Calculated properties

cadmium mercury telluride (Cd₄HgTe₅) (No. 82), (001) biaxial strain, ε = +1% by PET-OMAD-S+D3(BJ) (machine-learned potential) => volume 33.2 Å³ per atom
KCuH₂O₂ (No. 5), at p = 2.5 GPa by PET-OMAD-S (machine-learned potential) => volume 12.1 Å³ per atom
bismuth tantalum oxide (BiTaO₄) (No. 36), [100] axis strained uniaxially by +1.5% by DFT-PBE => volume 14.6 Å³ per atom; vs expt.: unstrained BiTaO4 (Pnna): volume = 13.72 Å³/atom (diffraction)
lanthanum tantalum oxide (LaTaO₄) (No. 115) by DFT-PBEsol => volume 12.3 Å³ per atom; vs expt.: LaTaO4 (Cmc21): volume = 13.61 Å³/atom (diffraction)
hafnium titanium nitride (HfTi₂N₃) (No. 139), (100) biaxial strain, ε = +2.4% by SevenNet-0 (machine-learned potential) => volume 10.7 Å³ per atom
barium aluminum silicide (Ba₃Al₂Si₂) (No. 71), (001) biaxial strain, ε = +0.5% by DFT-PBEsol => volume 30.6 Å³ per atom; vs expt.: unstrained Ba3Al2Si2 (Immm): volume = 29.86 Å³/atom (diffraction)
La-Bi-Pb compound LaBi₂Pb (No. 123) by PET-OMat-S (machine-learned potential) => volume 31.5 Å³ per atom
LaYGa2O6 (P4/mmm) by DFT-PBE => volume 11.6 Å³ per atom
neodymium iridium boride (NdIr₃B₂) (No. 191), [11-20] axis strained uniaxially by -2.4% by DFT-PBEsol (remark: doubtful: the cell may not be fully relaxed) => volume 13.2 Å³ per atom
MnP-type CrP, (001) biaxial strain, ε = +1.5% by DFT-r2SCAN => volume 12.2 Å³ per atom; vs expt.: unstrained CrP (Pnma): volume = 12.47 Å³/atom (diffraction)
cobalt nickel silicide (CoNi₃Si₈) (No. 166), (0001) biaxial strain, ε = +0.5% by DFT-PBE => volume 13.3 Å³ per atom
La₄AgAuCu₂Se₈ (No. 3), [010] axis strained uniaxially by +1.5% by PET-OMat-S (machine-learned potential) => volume 25.0 Å³ per atom
rutile SnO₂, [001] axis strained uniaxially by +3% by MS2 => volume 12.2 Å³ per atom; vs expt.: unstrained SnO2 (P42/mnm): volume = 11.92 Å³/atom (diffraction)
SiO2 (P6222) by DFT-PBEsol => volume 13.7 Å³ per atom; vs expt.: volume = 13.23 Å³/atom (diffraction)
lead selenide (PbSe) (No. 63) by GFN1-xTB (tight binding) (remark: doubtful: it relaxed to a cell whose proportions differ from the given one's by over 8%) => volume 25.9 Å³ per atom; vs expt.: PbSe (Fm-3m): volume = 28.67 Å³/atom (298 K, diffraction)
GeSiO₄ (No. 3) by MACE-MPA-0+D3(BJ) (machine-learned potential) => volume 13.2 Å³ per atom